Simulation summary

Ta3PbS6 (P63/mcm) was studied in DFT-PBE, where its volume equals 22.0 Å³/atom.

Within DFT (r2SCAN), I6 Li2 Pd1 (I4/mmm) is found to have a volume of 36.4 Å³/atom.

As2 Ga3 Sb1 (P3m1) was studied in PET-OMat-S (machine-learned potential), where its volume equals 25.9 Å³/atom.

Within PET-OMAD-S (machine-learned potential), La1 Pd1 Ru1 Sn2 (I4̄m2) (-0.8% [001] uniaxial strain) is found to have a volume of 21.8 Å³/atom.

Within BLYP, GaAl3O6 (R3) is found to have a volume of 9.3 Å³/atom.

Within DFT-PBE, Ru4GeSi3 (P21) is found to have a volume of 13.6 Å³/atom.

Within optB88-vdW, 3R-NbSe₂ (-1.5% (0001) biaxial strain) is found to have a volume of 22.5 Å³/atom. When unstrained NbSe2 (R3m) is measured, the volume is 21.62 Å³/atom (diffraction).

Al1 Ga1 In2 S6 (R3) (P = 2 GPa) was studied in DFT-PBE, where its volume equals 19.9 Å³/atom.

B3 Ga2 N3 Sb2 (Cm) was studied in DFT-PBE, where its volume equals 13.6 Å³/atom.

O6 Pb2 Sc1 Ta1 (Pmm2) (-1% [100] uniaxial strain) was studied in DFT (r2SCAN), where its volume equals 13.8 Å³/atom.

Within DFT (r2SCAN), Ba2 S1 Te1 (R3̄m) (+0.75% (0001) biaxial strain) is found to have a volume of 38.5 Å³/atom.

Within DFT-PBE, Mn1 Te1 (Fm3̄m) (FM ordering) is found to have a volume of 24.0 Å³/atom. As measured, Mn1 Te1 (P63/mmc) has a volume of 25.70 Å³/atom (300 K, diffraction).

Within PET-OMAD-S (machine-learned potential), K2ZrO3 (Pnma) is found to have a volume of 17.5 Å³/atom. Experimentally, it has a volume of 18.20 Å³/atom (diffraction).

Within PET-OMAD-S (machine-learned potential), kalsilite (KAlSiO4) (P63) (-2% biaxial strain in the (11-20) plane) is found to have a volume of 14.1 Å³/atom. As measured, unstrained KAlSiO4 (P63) has a volume of 14.32 Å³/atom (diffraction).

Cd6 Se5 Te1 (R3) (+2% [0001] uniaxial strain) was studied in PET-OMAD-S (machine-learned potential), where its volume equals 29.3 Å³/atom.

O5 Ta2 (Cmmm) (-1% (010) biaxial strain) was studied in DFT (LDA), where its volume equals 13.4 Å³/atom. Experimentally, unstrained O5 Ta2 (Pmmm) has a volume of 12.73 Å³/atom (diffraction).